First-principles data

AuCu3-type In3Y, at 8 GPa by r²SCAN => electron-phonon coupling parameter 0.418, average distance an electron travels between collisions at room temperature 12.58 nm
WC-type niobium(III) nitride, +2% uniaxial strain along [11-20], other dimensions held by PBEsol (remark: doubtful) => electron-phonon coupling parameter 0.104, average distance an electron travels between collisions at room temperature 20.11 nm; vs measured: unstrained NbN (Fm-3m): electron–phonon coupling constant 0.906 (by McMillan's formula)
ditantalum silicide (space group I4/mcm), at 16 GPa by PBEsol (remark: doubtful: the k-mesh, or the interpolation on it, may be too coarse) => electron-phonon coupling parameter 0.345
face-centered cubic gold, at 2 GPa by r²SCAN => electron-phonon coupling parameter 0.192, average distance an electron travels between collisions at room temperature 33.24 nm; vs measured: Au (Fm-3m) at ambient pressure: electron–phonon coupling constant 0.13 (femtosecond pump-probe reflectivity)
scandium monoarsenide (space group Fm-3m), on the lattice of ScP by PBEsol => electron-phonon coupling parameter 0.113, average distance an electron travels between collisions at room temperature 32.07 nm
fcc platinum by PBEsol => electron-phonon coupling parameter 0.547, average distance an electron travels between collisions at room temperature 5.823 nm; vs measured: electron–phonon coupling constant 0.6 (empirical, from tunnelling, Tc and specific heat)
alpha-calcium metal by r²SCAN => electron-phonon coupling parameter 0.125, average distance an electron travels between collisions at room temperature 24.57 nm
body-centered cubic elemental sodium, -1% biaxial strain in the (110) plane by PBEsol => electron-phonon coupling parameter 0.178, average distance an electron travels between collisions at room temperature 40.14 nm; vs measured: unstrained Na (Im-3m): electron–phonon coupling constant 0.16 (empirical, from tunnelling, Tc and specific heat)
ordered Zr0.25Ti0.75N (space group Pm-3m) by PBEsol => electron-phonon coupling parameter 0.773, average distance an electron travels between collisions at room temperature 3.571 nm
fluorite-type copper dialuminide by PBEsol => electron-phonon coupling parameter 0.253, average distance an electron travels between collisions at room temperature 24.71 nm
fluorite-type ScH2 (space group Fm-3m) by r²SCAN => electron-phonon coupling parameter 0.319, average distance an electron travels between collisions at room temperature 8.601 nm
C15 Zn2Zr, -1% uniaxial strain along [001] by r²SCAN (remark: doubtful: the k-mesh, or the interpolation on it, may be too coarse) => electron-phonon coupling parameter 0.944
C15 V2Ta by r²SCAN (remark: doubtful) => electron-phonon coupling parameter 1.169, average distance an electron travels between collisions at room temperature 1.420 nm
NiSi2 (space group Fm-3m) by PBEsol => electron-phonon coupling parameter 0.271, average distance an electron travels between collisions at room temperature 13.35 nm
TaNbSi (space group P3m1) by PBEsol (remark: doubtful) => electron-phonon coupling parameter 0.593
C15 yttrium dialuminide by r²SCAN => electron-phonon coupling parameter 0.351, average distance an electron travels between collisions at room temperature 7.637 nm